1. tetragonal TaW6Co (#123): rev-vdW-DF2 density of states within about 0.2 eV of the Fermi level 0.728 states/eV per atom, spin polarisation near the Fermi level -17.85 %, largest spin moment on one atom 1.188 μB
2. tetragonal Ti2Cu3 (#139), -0.5% equibiaxial strain in (001): SevenNet-l3i5 (machine-learned potential) volume 13.9 Å³ per atom [measured: unstrained Ti2Cu3 (I4/mmm): volume 13.77 Å³/atom (diffraction)]
3. rhombohedral MgSn2Sb2 (#166): HSE06 density of states within about 0.2 eV of the Fermi level 0.257 states/eV per atom
4. wurtzite BeSe: r2SCAN volume 17.3 Å³ per atom
5. trigonal SiC (#156), biaxially strained by +2% in the (11-20) plane, cell otherwise fixed: GW (G₀W₀@r2SCAN) calculated band gap 2.63 eV [measured: unstrained SiC (8-layer polytype, P63mc): band gap 2.8 eV (optical)]
6. tetragonal CrRh2Ni9 (#123): PBEsol+DMFT largest lasting moment of a d shell in the paramagnet 2.131 μB, largest instantaneous moment of a d shell 2.860 μB, mass enhancement of the quasiparticles 2.176
7. trigonal ordered Ba0.5Sr0.5SeO4 (#164): HSE06 energy of formation -1.74 eV per atom
8. rhombohedral Sc4PtNi2Al (#166): MACE-MPA-0 (machine-learned potential) elastic constant C44 34.71 GPa, Poisson's ratio (Hill average) 0.320, longitudinal speed of sound in a polycrystal 4.958 km/s, transverse speed of sound in a polycrystal 2.553 km/s, elastic Debye temperature 328.4 K
9. orthorhombic MnSnPAs (#24): PET-OMat-S (machine-learned potential) (remark: not the ground state; doubtful: it relaxed to a cell whose proportions differ from the given one's by over 8%) volume 25.5 Å³ per atom
10. tetragonal Mn2Pt2PdNi (#99): PET-OMat-S (machine-learned potential) volume 14.4 Å³ per atom
11. MnFeSn (Pnma): optPBE-vdW density of states within about 0.4 eV of the Fermi level 0.788 states/eV per atom, spin polarisation near the Fermi level -36.58 %, largest spin moment on one atom 2.690 μB
12. Bi3SbTe3 (P21/m): HSE06 energy of formation -0.13 eV per atom